| Crystal | Space group | System | Theory | Remark | Result | measured |
|---|---|---|---|---|---|---|
| CdZn2STe2 | C222 | +2% biaxial strain in the (001) plane, other dimensions held | LDA | - | density of states within about 0.2 eV of the Fermi level 0.024 states/eV per atom; energy relative to the unstrained cell 7.664 meV/atom; mean in-plane stress, positive in tension 2.484 GPa | - |
| Ca2Al3Ga5 | Amm2 | - | PBEsol | - | density of states within about 0.2 eV of the Fermi level 0.233 states/eV per atom | - |
| RuSn2 | I4/mcm | -2.4% uniaxial strain along [100] | r2SCAN | - | density of states within about 0.2 eV of the Fermi level 0.553 states/eV per atom; energy relative to the unstrained cell 6.493 meV/atom; uniaxial stress, positive in tension -4.342 GPa | - |
| Ti3S3Se2Te | P3m1 | on the lattice of Mo3S3Se2Te | rev-vdW-DF2+SOC | - | density of states within about 0.2 eV of the Fermi level 0.785 states/eV per atom | - |
| Y6Sc2O | Fm-3m | - | TM | - | density of states within about 0.2 eV of the Fermi level 1.405 states/eV per atom | - |
| CoPt₃Ni₃ | Imm2, orthorhombic | - | HISS | - | density of states within about 0.2 eV of the Fermi level 0.289 states/eV per atom; spin polarisation near the Fermi level -24.50 %; largest spin moment on one atom 2.396 μB | - |
| TaW2B4 | Immm | - | PBEsol | - | density of states within about 0.2 eV of the Fermi level 0.306 states/eV per atom; shear modulus (Hill average) 216.9 GPa; Young's modulus (Hill average) 538.2 GPa; Poisson's ratio (Hill average) 0.241; longitudinal speed of sound in a polycrystal 6.639 km/s; transverse speed of sound in a polycrystal 3.880 km/s | - |
| Ni₂Cu₃ | Immm, orthorhombic | under biaxial strain of -1% in the (100) plane | AM05 | - | density of states within about 0.2 eV of the Fermi level 1.005 states/eV per atom; largest spin moment on one atom 0.045 μB | - |
| Co₂FeNi₆ | C2/m, monoclinic | - | PBEsol | - | density of states within about 0.2 eV of the Fermi level 1.068 states/eV per atom; spin polarisation near the Fermi level -68.94 %; largest spin moment on one atom 2.646 μB | - |
| Ca₂TaIr₄Si₃ | P4̄m2, tetragonal | - | HSE06 | - | density of states within about 0.2 eV of the Fermi level 0.463 states/eV per atom; shear modulus (Hill average) 52.28 GPa; Young's modulus (Hill average) 141.7 GPa; elastic constant C11 199.8 GPa; elastic constant C12 171.8 GPa; elastic constant C13 116.2 GPa | - |
| VB | I41/amd | at 10 GPa | PBEsol | - | density of states within about 0.2 eV of the Fermi level 0.318 states/eV per atom | - |
| InBSb₂ | P3m1, trigonal | - | PBEsol | - | density of states within about 0.2 eV of the Fermi level 0.301 states/eV per atom | - |
| KPdF₆ | R3̄m, rhombohedral | -3.6% [11̄00] uniaxial strain | vdW-DF3-opt1 | - | density of states within about 0.2 eV of the Fermi level 1.067 states/eV per atom | - |
| NiCr₂S₄ | C2/m, monoclinic | - | r2SCAN | - | density of states within about 0.2 eV of the Fermi level 0.544 states/eV per atom; spin polarisation near the Fermi level -20.11 %; largest spin moment on one atom 2.869 μB | ordered moment = 1.57 μB (for Cr, 1.8 K, powder neutron diffraction) |
| Ti₃TaZn₂C₂ | P3m1, trigonal | - | PBEsol | - | density of states within about 0.2 eV of the Fermi level 0.621 states/eV per atom; shear modulus (Hill average) 79.53 GPa; Young's modulus (Hill average) 201.8 GPa; elastic constant C11 295.8 GPa; elastic constant C12 75.69 GPa; elastic constant C13 86.08 GPa | - |
| V₂Pt₃ | Immm, orthorhombic | - | OFR2 | - | density of states within about 0.2 eV of the Fermi level 0.829 states/eV per atom | - |
| SrY₄Se₅ | R3̄m, rhombohedral | - | LDA | - | density of states within about 0.2 eV of the Fermi level 0.387 states/eV per atom | - |
| MgRh₆Pt | C2/m, monoclinic | - | LDA | doubtful: the average over energy may be far from the value at the Fermi level itself, and can even change the other way | density of states within about 0.2 eV of the Fermi level 1.196 states/eV per atom | - |
| Ag₂CoSiTe₄ | I4̄2m, tetragonal | under biaxial strain of +0.8% in the (001) plane | vdW-DF-cx | - | density of states within about 0.2 eV of the Fermi level 0.563 states/eV per atom; spin polarisation near the Fermi level -60.86 %; largest spin moment on one atom 2.156 μB | - |
| Zn2InSb2 | I4/mmm | - | r2SCAN-L | - | density of states within about 0.2 eV of the Fermi level 0.323 states/eV per atom | - |
| Ca4Ni4Pb | C2/m | - | r2SCAN+rVV10 | - | density of states within about 0.2 eV of the Fermi level 0.598 states/eV per atom | - |
| NiPd3InBi | P3m1 | on the lattice of NiCu3InBi | PBEsol | - | density of states within about 0.2 eV of the Fermi level 0.425 states/eV per atom | - |
| rutile vanadium(IV) oxide | - | - | BEEF-vdW | - | density of states within about 0.2 eV of the Fermi level 0.510 states/eV per atom; spin polarisation near the Fermi level 99.00 %; largest spin moment on one atom 1.062 μB | - |
| tungsten digermanide | I4/mmm, tetragonal | under biaxial strain of +1.2% in the (110) plane | optB88-vdW | - | density of states within about 0.2 eV of the Fermi level 0.348 states/eV per atom; mean Fermi velocity 4.516 10⁵ m/s; energy relative to the unstrained cell 5.206 meV/atom; mean in-plane stress, positive in tension 4.048 GPa | - |
| Y2TaCo2 | Immm | -1.5% biaxial strain in the (001) plane | SOGGA | - | density of states within about 0.2 eV of the Fermi level 0.920 states/eV per atom; energy relative to the unstrained cell 6.414 meV/atom; mean in-plane stress, positive in tension -3.658 GPa | - |
| Ru₂Al₂Co | R3m, rhombohedral | in the Ru₂Rh₂Co lattice | r2SCAN | - | density of states within about 0.2 eV of the Fermi level 0.660 states/eV per atom; spin polarisation near the Fermi level -8.83 %; largest spin moment on one atom 1.599 μB | - |
| Ti₂V₂C₃ | R3m, rhombohedral | under biaxial strain of -1% in the (0001) plane | LAK | - | density of states within about 0.2 eV of the Fermi level 0.390 states/eV per atom | - |
| V₄AuAlB₂ | P6̄m2, hexagonal | - | AM05 | - | density of states within about 0.2 eV of the Fermi level 0.469 states/eV per atom | - |
| TaAu6Ag | C2/m | - | r2SCAN | - | density of states within about 0.2 eV of the Fermi level 0.346 states/eV per atom | - |
| fcc Ir | Fm-3m | - | AM05 | - | density of states within about 0.2 eV of the Fermi level 0.909 states/eV per atom; mean Fermi velocity 7.955 10⁵ m/s | - |
| RhAl₂Cu₂ | P4/m, tetragonal | under biaxial strain of -0.5% in the (001) plane | LDA+SOC | - | density of states within about 0.2 eV of the Fermi level 0.408 states/eV per atom | - |
| AlPd₆Te | P4/mmm, tetragonal | in the ScPd₆Te lattice | r2SCAN+SOC | - | density of states within about 0.2 eV of the Fermi level 0.555 states/eV per atom | - |